Ba2CaB2O6 (space group R-3m) by r2SCAN meta-GGA → volume per atom 13.9 Å³ per atom; vs experiment: Ba2CaB2O6 (C2/m): volume = 13.76 Å³/atom (diffraction)
Ca3Ga2As4 (space group C2/c) by r²SCAN+D3(BJ) → volume per atom 23.8 Å³ per atom
K2BrI (space group R-3m) by optB88-vdW → volume per atom 39.5 Å³ per atom
Rb2AgAlI6 (space group Fm-3m) by SevenNet-l3i5 (machine-learned potential) → volume per atom 40.0 Å³ per atom
ZnHgS2 (space group Pmn21) by vdW-DF3-opt2 → volume per atom 22.5 Å³ per atom
Sn4S7Se (space group R3m), at 4.5 GPa by r2SCAN meta-GGA → volume per atom 22.1 Å³ per atom
Li3LuSc2Te6 (space group P-31m) by DFT-LDA → volume per atom 24.3 Å³ per atom
Sm2CuAl (space group P4/mmm) by PET-OMat-S (machine-learned potential) → volume per atom 23.6 Å³ per atom